Computed values

Compound & Symmetry & Case & measured & Theory & Remark & Result \\
\hline
HfZrSi2 & - & (010)-oriented film, ≈11-Å-thick layer with the outermost Zr substituted by Ta, indices in the ordered crystal's lattice basis & - & DFT-PBE & - & WF 4.41 eV \\
Pt2Ga3 & - & (0001)-oriented film, t ≈ 10 Å, outermost Ga atoms replaced with In & - & DFT-PBEsol & - & average distance from each atom to its closest neighbor 2.577 Å; separation of the outermost nuclei along the surface normal 9.284 Å; substituent–host nearest-neighbor distance in the film 2.720 Å \\
In3Al3N4P2 & P3m1 & - & - & DFT-r2SCAN & - & electronic density of states near the Fermi level (within about 0.4 eV) 0.064 states/eV per atom \\
CsGeBr2Cl & Cm & - & - & DFT-r2SCAN & - & cell parameter a 8.081 Å; lattice constant b 7.916 Å; c lattice constant 5.480 Å; mass density 3.798 g/cm3; average distance from each atom to its closest neighbor 2.744 Å; lattice angle β of the conventional cell 91.19 degrees \\
ZrSSe & - & sheet & - & SCAN & doubtful & E_vac − E_VBM 6.21 eV \\
InGa2AlS6 & R3 & neutral In-on-Ga antisite defect (In_Ga) (site 1 of 2), pure-element reservoirs, 30-atom supercell & - & MACE-MPA-0 (machine-learned potential) & - & formation energy E_f 0.04 eV \\
Cd2SeS & P-4m2 & neutral S vacancy, 32-atom cell, from the pure elements & - & PET-MAD-S 1.6 (machine-learned potential) & - & formation energy E_f 3.07 eV \\
1T-titanium(IV) telluride & P-3m1 & isolated sheet, N = 2 layers & bulk TiTe2 (P-3m1): band gap = 0 eV (metallic, no gap) & PW91 & - & theoretical VBM–CBM gap 0.00 eV \\